* C (Fd-3m), (111) surface, 4.1 Å film, hydrogen-capped: PBE0@PBE calculated energy band gap 4.52 eV; vs expt.: C (diamond, Fd-3m): band gap 5.47 eV (undoped)
* Si2CN4 (Aea2), (100) facet, 13.8 Å film: HSE06@PBE calculated energy band gap 5.16 eV
* tetrachlorostannane (P2/c): GLLB-SC calculated energy band gap 4.45 eV
* SrSbBr (Fdd2), (100) surface, 3.7 Å film: PBE0@PBE (remark: doubtful: the cells may differ in a second way, such as a distortion that only some of them made, so their differences needn't come from the stated change) calculated energy band gap 2.93 eV
* YSeH (P-6m2): HSE06@PBE calculated energy band gap 2.30 eV
* Cd2TeS (P-4m2): PBE0@PBE calculated energy band gap 2.02 eV
* KNi2S2 (I4/mmm), (101) facet, 3.7 Å film: DFT (PBE) calculated energy band gap 0.00 eV; vs expt.: bulk KNi2S2 (I4/mmm): band gap 0 eV (a metal, no gap)
* ordered Sn0.25Si0.25Ge0.5 (R3m), (11-20) facet, 8.4 Å film, hydrogen-capped: DFT (PBE) calculated energy band gap 0.95 eV
* MgCd2O3 (P3m1), (11-20) facet, 6.9 Å film: HSE06@PBE calculated energy band gap 2.36 eV
* AgAl3, slab model of the (11-20) surface, about 10 Å thick, with Mg for the outermost Ag: DFT (PBEsol) calculated energy band gap 0.00 eV
* ordered SnSe0.5S1.5 (P-3m1), isolated sheet, 3 layers: HSEsol calculated energy band gap 1.86 eV
* Co3Ga (P6_3/mmc), (0001) facet, 8.1 Å film: WC calculated energy band gap 0.00 eV
* B1 lead monoselenide, (110) facet, 13.1 Å film: r2SCAN meta-GGA calculated energy band gap 1.06 eV; vs expt.: bulk PbSe (Fm-3m): band gap 0.26 eV (295 K, optical absorption edge)
* ScCuTe2 (P3m1), (11-20) surface, 6.3 Å film: DFT (PBE) calculated energy band gap 0.50 eV
* NiFe (Pmma): r2SCAN meta-GGA calculated energy band gap 0.00 eV
* TaW3 (R-3m): r2SCAN meta-GGA calculated energy band gap 0.00 eV
* AlB5N6 (P-62m): DFT-LDA calculated energy band gap 3.66 eV
* AuGaAl (P4mm), (110) facet, 10.8 Å film: DFT (PBEsol) calculated energy band gap 0.00 eV
* orthorhombic perovskite strontium hafnium oxide (Pnma), (100) facet, 11.6 Å film: r2SCANh calculated energy band gap 4.99 eV; vs expt.: SrHfO3 (Pnma): band gap 6.1 eV (film, spectroscopic ellipsometry)
* cotunnite-type barium diiodide, (010) facet, 8.2 Å film: HSE06@PBE calculated energy band gap 4.67 eV
* alpha-germanium(II) selenide (Pnma), isolated sheet, 3 layers: rSCAN calculated energy band gap 1.09 eV; vs expt.: GeSe (Pnma): band gap 1.26 eV (nanostructure, 4 layers, diffuse reflectance)
* GeSi2N4 (P2_1/m): WC calculated energy band gap 3.45 eV
* InGaPSb (P3m1), (11-20) facet, 6.3 Å film: DFT (PBE) calculated energy band gap 0.28 eV
* Ga2AlSbAs2 (Imm2), (100) facet, 8.3 Å film: HSE06@PBE calculated energy band gap 1.33 eV